First-principles data

optB88-vdW predicts that Sn6STe5 [P-3m1] (under an applied pressure of 1 GPa) has a mean atomic volume of 30.8 A^3/atom.

PET-OMAD-S (machine-learned potential) gives Pt2MgGa [P4/mmm] a mean atomic volume of 15.0 A^3/atom.

r²SCAN gives Cu2ZnSnS3Se [P1] a mean atomic volume of 20.6 A^3/atom.

In the lab, Nb3In (Pm-3n) shows a volume of 18.64 Å³/atom (diffraction). MS-B86bl gives Nb3In [Cmmm] a mean atomic volume of 18.7 A^3/atom.

Experimentally, unstrained TiN (Fm-3m) has a volume of 9.49 Å³/atom (diffraction). optPBE-vdW gives rock-salt titanium mononitride ((001) biaxial strain, ε = +1%) a mean atomic volume of 9.8 A^3/atom.

HISS predicts that CdZn2Ga [P4/mmm] has a mean atomic volume of 18.0 A^3/atom.

rev-vdW-DF2 gives aluminum monotelluride [P6_3/mmc] a mean atomic volume of 30.3 A^3/atom.

BEEF-vdW predicts that CsKPdCl4 [Pmmm] ((001) biaxial strain, ε = -1.5%) has a mean atomic volume of 34.9 A^3/atom.